Calculated properties

With PBEsol, we obtain for Ta₂WMoP₄ [Pm, monoclinic] (remark: doubtful: it includes the strain energy of another functional's geometry) an enthalpy of formation of -0.73 eV atom⁻¹. With PBEsol, we obtain for ZrVHg [I4mm] an enthalpy of formation of 0.10 eV atom⁻¹. Calculations on K₆NiBi₃Sb₂ [Pmmn, orthorhombic] with PBE yield an enthalpy of formation of -0.32 eV atom⁻¹. With PBEsol, we obtain for a sheet of As2Se3 a length of lattice vector a of 4.139 Å, a lattice parameter b of 12.02 Å, a mean distance to the closest neighbouring atom of 2.401 Å, a vertical height h between the lowest and highest atoms of 2.939 Å, a smallest first-neighbour distance of selenium of 2.384 Å and a longest Se bond length in the first coordination shell of 2.467 Å. With PBE, we obtain for Mn₃Ga [Pm, monoclinic] a N(E) within ~0.2 eV of EF of 0.880 states/eV per atom and a maximum spin magnetic moment on a single atom of 2.329 μ_B. When Mn3Ga (I4/mmm) is measured, the ordered moment is 2 μB (powder, for Mn, neutron diffraction). Calculations on Sr₃AsBi [Pm3̄m, cubic] (at a pressure of 3 GPa) with r²SCAN yield a calculated minimum direct band gap of 0.375 eV. With PBEsol, we obtain for YScInN₃ [P3m1, trigonal] (-1% [0001] uniaxial strain) an average strain perpendicular to the loading direction of 0.216 %. With PBEsol, we obtain for GaAl₃P₃As [R3m, rhombohedral] (+1% [0001] uniaxial strain) a directionally averaged hole effective mass (harmonic mean) of 0.293 m₀, an energy difference ΔE with respect to the unstrained lattice of 0.906 meV per atom and a σ (uniaxial, tension positive) of 1.437 GPa. Calculations on InGaAlSb₃ [Imm2, orthorhombic] with RPBE (remark: doubtful: it includes the strain energy of another functional's geometry) yield an enthalpy of formation of -0.15 eV atom⁻¹. With PBE+D3(BJ), we obtain for InVP₂I₂ [P6̄m2, hexagonal] a length of lattice vector a of 3.768 Å, a c-axis length of 12.29 Å, a mass density of 5.288 g/cm³ and a mean distance to the closest neighbouring atom of 2.674 Å. With PBEsol, we obtain for zinc [R3̄m, rhombohedral] an average volume per atom of 14.5 Å3/atom. Experimentally, Zn (P63/mmc) has a volume of 15.21 Å³/atom (diffraction). Calculations on TiV₃O₈ [P2/m, monoclinic] (at a pressure of 10 GPa) with vdW-DF-C09 yield a magnetization M of 0.25 μ_B/atom. With EAM (force field), we obtain for FePt2Ni [P3m1] an average volume per atom of 12.9 Å3/atom. Calculations on Y9Sc2InN12 [C2/m] (+1% uniaxial strain along [001]) with PBE (remark: doubtful) yield an electron effective mass m* of 0.25 m₀. Calculations on TiHf₂NbO₈ [Cmm2, orthorhombic] with PBEsol (remark: doubtful) yield a N(E) within ~0.4 eV of EF of 0.327 states/eV per atom and a spin polarisation in the vicinity of the Fermi level of 58.36 %. Calculations on SnReSe4 [P2/m] (at 0.5 GPa) with PBEsol yield a magnetization M of 0.00 μ_B/atom. With PET-OMAD-S (machine-learned potential), we obtain for PbSrTa₂O₆ [P4/mmm, tetragonal] (+0.75% isotropic strain within the (110) plane) an energy difference ΔE with respect to the unstrained lattice of 1.228 meV per atom and a ⟨σ∥⟩ (tension positive) of 1.929 GPa. Calculations on Ga5PAs3Sb [R3m] (on the lattice of In5PAs3Sb) with GFN1-xTB (tight binding) yield a lowest optical-branch frequency at the BZ center (negative for an imaginary mode) of 32.39 cm^-1. Calculations on TaNbC₂ [R3̄m, rhombohedral] with PBEsol yield an average volume per atom of 11.0 Å3/atom. With PBE, we obtain for a sheet of WTe2 (+4% uniaxial strain in its plane, at right angles to a shortest lattice vector, other dimensions held) a N(E) within ~0.2 eV of EF of 0.197 states/eV per atom and a σ2D (uniaxial, tensile positive) of 4.176 N/m. With PBEsol, we obtain for Li₂SbNbO₆ [P4/m, tetragonal] an elastic tensor component C33 of 447.3 GPa, an elastic tensor component C44 of 71.15 GPa, a Poisson's ratio (Voigt–Reuss–Hill average) of 0.236, a longitudinal sound velocity vl (polycrystalline) of 7.712 km s⁻¹, a transverse wave speed cT in a polycrystalline solid of 4.533 km s⁻¹ and an elastic-constant Debye temperature TD of 668.3 K. With r2SCAN+rVV10, we obtain for a 2D slab of Sn₂SiGeSe₈ (under an in-plane biaxial strain of +1.2%) an electron affinity χ of 5.83 eV. With r2SCAN+D4, we obtain for indium monotelluride [P6₃/mmc, hexagonal] (+0.8% [112̄0] uniaxial strain) a calculated minimum direct band gap of 0.650 eV. When InTe (P63/mmc) is measured, the band gap is 1.8 eV (film, 2 layers, scanning tunnelling spectroscopy). With GW (G0W0@LDA), we obtain for Rb2Te [P63/mmc] a calculated minimum direct band gap of 2.753 eV.